Benchmark for Tl2O3 (Ia-3)

Volume
- measured: 14.61 Å³/atom (diffraction)
- measured: 14.65 Å³/atom (diffraction)
- measured: 14.62 Å³/atom (diffraction)
- calculated, rev-vdW-DF2: 15.29 Å³/atom
- calculated, LDA: 14.42 Å³/atom
- calculated, r2SCAN: 14.91 Å³/atom
- calculated, SCAN: 14.89 Å³/atom
- calculated, PBE: 15.58 Å³/atom
- calculated, BLYP: 16.29 Å³/atom
- calculated, HSE06: 14.65 Å³/atom
- calculated, RPBE: 16.11 Å³/atom
- calculated, PBE0: 14.63 Å³/atom
- calculated, revTPSS: 15.14 Å³/atom
- calculated, r2SCANh: 14.66 Å³/atom
- calculated, r2SCAN0: 14.33 Å³/atom
- calculated, HSE06+D3: 14.32 Å³/atom
- calculated, PBEsol: 14.89 Å³/atom

Formation energy
- measured: -390 kJ/mol, or -0.809 eV/atom (formation enthalpy, 298 K, Kubaschewski thermochemical tables)
- calculated, revPBE: -0.499 eV/atom
- calculated, LAK: -0.751 eV/atom
- calculated, LDA: -0.944 eV/atom
- calculated, r2SCAN: -0.783 eV/atom
- calculated, BEEF-vdW: -0.629 eV/atom
- calculated, revPBE+D3: -0.636 eV/atom
- calculated, HSE06: -0.585 eV/atom
- calculated, PBEsol: -0.732 eV/atom
- calculated, vdW-DF2: -0.763 eV/atom
- calculated, r2SCAN0: -0.71 eV/atom
- calculated, MS2: -0.679 eV/atom
- calculated, PBE: -0.639 eV/atom
- calculated, B3LYP: -0.613 eV/atom
- calculated, vdW-DF-cx: -0.733 eV/atom

Bulk modulus
- measured: 156 GPa (cubic bixbyite-type, 300 K, high-pressure angle-dispersive powder XRD)
- measured: 147 GPa (powder, equation of state)
- calculated, r2SCAN: 129 GPa
- calculated, r2SCAN+rVV10: 135 GPa

Cohesive energy
- measured: 3.12 eV per atom (heats of formation)
- calculated, r2SCAN+rVV10: 3.49 eV/atom
- calculated, r2SCAN: 3.32 eV/atom